First-principles data

DFT-PBEsol predicts that ScCu$_2$GaO$_4$ in P$\bar{3}$m1 (remark: doubtful) has a c-axis phonon thermal conductivity κ$_{ph}$ at T = 300 K of 19.69 W/(m·K).
r²SCAN+D3(BJ) gives CdI2-type SnSe$_2$ (ε_[11$\bar{2}$0] = +3%, uniaxial) (remark: doubtful) a c-axis phonon thermal conductivity κ$_{ph}$ at T = 300 K of 1.402 W/(m·K). When unstrained SnSe2 (P-3m1) is measured, the thermal conductivity is 0.9 W/(m K) (single crystal, along c, 300 K, laser flash).
DFT-PBEsol gives chalcopyrite InGaP$_2$ (remark: doubtful) a c-axis phonon thermal conductivity κ$_{ph}$ at T = 300 K of 35.03 W/(m·K).
DFT-r2SCAN predicts that InGa3Al4Sb8 in R3m (remark: doubtful) has a c-axis phonon thermal conductivity κ$_{ph}$ at T = 300 K of 12.95 W/(m·K).